Calculated properties

We ran r2SCAN on a (110)-oriented surface of PdNiZnIn (space group F-43m) (10.9 Å film) and found that its density of states within about 0.2 eV of the Fermi level is 0.484 states/eV per atom.
We ran HSE06 on a (10-10)-oriented surface of WB₄ (tungsten tetraboride) (space group P6₃/mmc) (5.1 Å film) and found that its work function is 4.56 eV.
We ran r2SCAN on a (100)-oriented surface of HfAsP (space group P4/nmm) (7.2 Å film) (remark: doubtful) and found that its density of states within about 0.2 eV of the Fermi level is 0.490 states/eV per atom.
When a (101)-oriented surface of SrB₂C₂ (space group I4/mcm) (8.9 Å film) is calculated with PBEsol, the ionization potential is 3.64 eV.
We ran GAM on the neutral Ti self-interstitial in Ti₃Ag₃S₈ (space group R-3m) (28-atom cell, from the pure elements) (remark: doubtful: it includes the strain energy of another functional's geometry) and found that its defect formation energy is -1.79 eV.
We ran HSE06 on HfIrCoIn (space group Imm2) and found that its net moment is 0.25 μB per atom.
We ran HSEsol+SOC on a (110)-oriented surface of NbRh₂Al₃ (space group P4/mmm) (4.2 Å film) (remark: doubtful: the k-mesh, or the interpolation on it, may be too coarse) and found that its work function is 4.50 eV.
We ran PBEsol on EuZnCuGa₂ (space group I2₁2₁2₁) and found that its mean distance from Zn to its 4 nearest neighbours is 2.508 Å.
We ran HSE06 on a (11-20)-oriented surface of Pt₂CuZn (space group R-3m) (8.3 Å film) and found that its computed band gap is 0.00 eV.
We ran SCAN on Sn at the In position in Sc₃InN₄ (space group I4/mmm) (1 in 4) (remark: doubtful: it includes the strain energy of another functional's geometry) and found that its substitution energy is 0.88 eV.
We ran r2SCAN on a (100)-oriented surface of ZrTiPd (space group I4mm) (7.9 Å film) and found that its surface energy is 2.05 J/m².
Experiment gives TeO3 (R-3c) a band gap of 3.25 eV (VF3-type rhombohedral (phase I, beta-TeO3), powder). We ran HSE06 on β-tellurium(VI) oxide and found that its computed widest gap near the Fermi level is 3.014 eV and its computed gap between filled and empty levels is 3.014 eV.
When a (001)-oriented surface of La₃Pt₂Cu₄ (space group C2/m) (8.0 Å film) is calculated with BEEF-vdW, the work function is 3.45 eV.
When Se at the At position in GeBrAt (space group P3m1) (1 in 9) is calculated with r²SCAN+rVV10, the substitution energy is 0.84 eV.
Experiment gives Cu3Nb2O8 (P-1) an ordered moment of 0.69 μB (triclinic, polar helicoidal magnetic phase, powder, for Cu, 1.6 K). We ran PBEsol+U on Cu₃Nb₂O₈ (space group P-1) (remark: not the ground state; doubtful) and found that its largest spin moment on one atom is 0.680 μB.
When a (101)-oriented surface of PdAuIn₄ (space group P4/mmm) (14.9 Å film) is calculated with LDA, the density of states within about 0.2 eV of the Fermi level is 0.435 states/eV per atom.
When B at the C position (next to 5 Al) in Al₄Zr₂C₅ (space group R-3m) (1 in 15) is calculated with TM (remark: doubtful: it includes the strain energy of another functional's geometry), the substitution energy is 2.28 eV.
When a neutral Se vacancy defect (next to 3 Bi) in BiGaSe₃ (space group P-1) (30-atom cell, from the pure elements) is calculated with HSE06 (remark: doubtful: it includes the strain energy of another functional's geometry), the defect formation energy is 1.29 eV.
When the (001) surface of Ta2Rh2In (space group I4/mmm) (8.4 Å film) is calculated with TM, the density of states within about 0.2 eV of the Fermi level is 1.113 states/eV per atom.
When I at the Se position in Cu₂HgSnS₃Se (space group Cm) (1 in 4) is calculated with PET-MAD-S 1.6 (machine-learned potential), the substitution energy is 0.67 eV.
We ran LDA on Ca₂AgGa₃Al₄ (space group C222) and found that its density of states within about 0.4 eV of the Fermi level is 0.286 states/eV per atom.
When Mn at the Pt position in CaF2-type platinum dialuminide (1 in 8) is calculated with HSE12s, the density of states within about 0.4 eV of the Fermi level is 0.364 states/eV per atom, the spin polarisation near the Fermi level is -8.43 %, the net spin moment of the cell is 4.624 μB and the largest spin moment on one atom is 4.564 μB.
When Nb at the Hf position in 1T-hafnium(IV) telluride (space group P-3m1) (1 in 9) is calculated with LDA, the density of states within about 0.4 eV of the Fermi level is 0.365 states/eV per atom.
We ran r²SCAN+rVV10 on the (010) surface of LaNi2Zn5 (space group Immm) (7.2 Å film) and found that its work function is 3.99 eV.